First-principles data

Compound  Space group  Theory  Cell volume per atom [Å3/atom]  measured
Pb<sub>3</sub>La<sub>5</sub>I  P6<sub>3</sub>/mcm  r²SCAN+rVV10  33.1  volume 31.68 Å³/atom (293 K, diffraction)